Calculated properties

DFT (r2SCAN) predicts that tetragonal Mn2Zr (I4/mmm) has a DOS within ~0.2 eV of EF of 1.053 states/eV per atom and an average band velocity magnitude at EF of 3.070 10⁵ m/s.
r²SCAN+D3(BJ) gives trigonal ZrSn2S3Se3 (P3m1) (under 2 GPa) a calculated energy gap of 0.78 eV.
AM05 predicts that InGa3P2As2 (Pm) has a calculated energy gap of 0.38 eV.
PBEsol+D3(BJ) gives rhombohedral ordered Ba0.5Sr0.5Te (R-3m) (remark: doubtful: it includes the strain energy of another functional's geometry) an enthalpy of formation of -1.72 eV per atom.
DFT (LDA) gives MgZrN2 (I41/amd) (-1% biaxial strain in the (001) plane) a calculated lowest direct band-gap energy E_dir of 0.491 eV.
PET-MAD-S 1.6 (machine-learned potential) gives monoclinic LaBaI5 (C2/c) (remark: without LO-TO splitting) a top zone-centre optical mode of 137 cm⁻¹.
hybrid DFT (HSE06) predicts that hexagonal Ti2Te (P63/mmc) has an atomic volume of 19.7 A^3/atom.
r²SCAN-L predicts that monoclinic Ta2Mo2C3 (C2/m) has a calculated energy gap of 0.00 eV.
MACE-MPA-0 (machine-learned potential) gives Y2Cu3Al (Cm) an atomic volume of 18.9 A^3/atom.
DFT (PBEsol) predicts that tetragonal Rb2TeF4Br2 (I4/mmm) has a bulk modulus of 14 GPa.
HSE06+D3(BJ) predicts that HfSnS2Te2 (P3m1) (+2% uniaxial strain along [11-20]) has a DOS within ~0.2 eV of EF of 0.101 states/eV per atom, an E_strained − E_unstrained of 1.966 meV/atom and a uniaxial stress (tension positive) of 1.475 GPa.
DFT (r2SCAN) predicts that K3InP2 (Ibam) has an atomic volume of 31.5 A^3/atom.
vdW-DF-cx gives orthorhombic GaPtLa2 (Amm2) (remark: doubtful: it includes the strain energy of another functional's geometry) an enthalpy of formation of -0.83 eV per atom.
DFT (PBEsol) predicts that Mg2CdAu3Zn2 (Immm) has a DOS within ~0.2 eV of EF of 0.271 states/eV per atom, an isotropic shear modulus μ (Hill approximation) of 29.56 GPa, an E_Hill of 79.99 GPa, a polycrystalline Poisson's ratio ν (Hill average) of 0.353, a polycrystalline P-wave velocity of 3.463 km s⁻¹ and a S-wave velocity of the polycrystalline material of 1.650 km s⁻¹.
In the lab, Mg2TiO4 (alloy, Fd-3m) shows a highest zone-centre phonon of 728 cm⁻¹ (Raman spectroscopy). rigid-ion Morse (force field) gives trigonal magnesium orthotitanate (Mg2TiO4) (P-3m1) (remark: without LO-TO splitting) a top zone-centre optical mode of 832 cm⁻¹.
PET-OMat-S (machine-learned potential) gives delafossite copper aluminum oxide (R-3m) (ε_[0001] = -2%, uniaxial) an E_strained − E_unstrained of 6.325 meV/atom and a uniaxial stress (tension positive) of -9.954 GPa.